First-principles data

According to r2SCAN+rVV10, Mn₂O(OH)Br₂ in Pm has a V/N of 16.3 Å³/atom.

At the r2SCAN+rVV10 level, SrBiO2Cl in P21/m shows a V/N of 21.4 Å³/atom.

At the r2SCAN level, ScMg5Au4 in P4/m shows a V/N of 18.6 Å³/atom.

According to r2SCAN, the lithium thulium magnesium nitride Li₅Tm₃Mg₂N₆ in P3̄m1 has a V/N of 10.8 Å³/atom.

According to r2SCAN+U, BeMn3O4 in I-42m has a V/N of 11.2 Å³/atom.

At the r2SCAN+U level, Fe₂OCl₄ in Amm2 shows a V/N of 27.6 Å³/atom.

At the PBE level, β-AgAlO₂ shows a V/N of 13.2 Å³/atom. When it is measured, the volume is 12.73 Å³/atom (diffraction).

According to HSE06+D3, the cadmium chloride CdCl₂ in R3̄m has a V/N of 24.4 Å³/atom. Experimentally, CdCl2 (R-3m) has a volume of 24.94 Å³/atom (diffraction).

According to r2SCAN, Li2HgO2 in Pmm2 has a V/N of 13.3 Å³/atom.

According to r2SCAN+rVV10, the rubidium beryllium antimonide RbBeSb in C2/m has a V/N of 30.9 Å³/atom.

At the r2SCAN level, the potassium silver selenide KAgSe₂ in Pmmm shows a V/N of 29.5 Å³/atom.

According to PBE, the silver fluoride AgF₃ in Cmmm has a V/N of 16.2 Å³/atom.

At the r2SCAN level, NiIrBe in I4mm shows a V/N of 10.8 Å³/atom.

At the r2SCAN level, the titanium boride Ti₃B₂ in P4/mbm shows a V/N of 11.8 Å³/atom.

At the r2SCAN level, the barium gold arsenide Ba₂AuAs in Fm3̄m shows a V/N of 31.8 Å³/atom.

According to r2SCAN+rVV10, PrThSbS in P63mc has a V/N of 28.2 Å³/atom.